First-principles data

Calculations on ThOTe in P4/nmm with HSE06 yield a calculated minimum direct band gap of 0.89 eV. Measurements on it find an optical gap of 1.45 eV (at an unstated temperature, by optical absorption, on a single crystal).

Calculations on TiSm2O5 in No. 62 with r2SCAN yield an average volume per atom of 14.2 Å³ per atom.

Calculations on IrBa2 in No. 164 with r²SCAN+rVV10 (remark: the magnetic order is undecided) yield a magnetization M of 0.04 μ_B/atom.

Calculations on Rb2MgBr2Cl2 in I4/mmm with r2SCAN yield an average volume per atom of 32.6 Å³ per atom.

With r2SCAN, we obtain for SnHg2Au2Pd9Sb2 in No. 65 a formation enthalpy of -0.33 eV atom⁻¹.

With optB86b-vdW, we obtain for MgCsAs in No. 129 a calculated density of 4.25 g/cm3 and an energy above the lowest-energy combination of other phases of -148 meV atom⁻¹.

With r²SCAN+rVV10, we obtain for Sb2TeSe2 (301) in No. 62 a surface energy γ of 0.28 J/m2.

Calculations on Ir2Sr3O7 in No. 13 with r2SCAN yield an equilibrium crystal shape (ECS) elongation of 1.02, a Wulff area fraction of the main facet family of 43 % and a ⟨γ⟩_Wulff of 0.92 J/m2.

With HSE06, we obtain for RuNaO4 in No. 88 a calculated bandgap of 1.42 eV.

With r²SCAN+rVV10, we obtain for MgTlLiNaSbSe4 (0001) in No. 186 (remark: may be polar) a surface energy γ of 0.38 J/m2.

With HSE06+MBD-FI (on r²SCAN+rVV10's structures), we obtain for As2Te3 in No. 163 (scheme: MBD-FI, parts: layers) a HSE06+MBD-FI exfoliation energy of 13.1 meV/Å^2.

Calculations on TcN2 in Pa-3 with r2SCAN (remark: the magnetic order is undecided) yield a maximum local moment m_max of 1.85 μB, a Js of 1.11 T, a magnitude of the spin polarisation P at the Fermi energy of 13 % and a min(E_non-FM) − EFM of 1.1 meV per magnetic atom.